Computed values

Task: estimate the optB88-vdW result for TaTiMo4 in P-3m1.
Answer: electronic DOS in a window of about ±0.2 eV centered on the Fermi energy 0.747 states/eV per atom

Task: estimate the r²SCAN+rVV10 result for B2 CoHf in Pm-3m.
Answer: average volume per atom 15.7 A^3/atom
In the lab, it shows a volume of 15.84 Å³/atom (diffraction).

Q: What does DFT-HSE06 give for ordered In0.5Ga0.5P in R3m?
A: The computed lowest direct bandgap is 1.593 eV.
Experimentally, In0.5Ga0.5P (alloy, F-43m) has a band gap of 1.9 eV (295 K).

Task: estimate the DFT-PBEsol result for CdGa2PbAs4 in I-42m.
Answer: lowest zone-centre optic mode frequency (negative when imaginary) 49.01 cm-1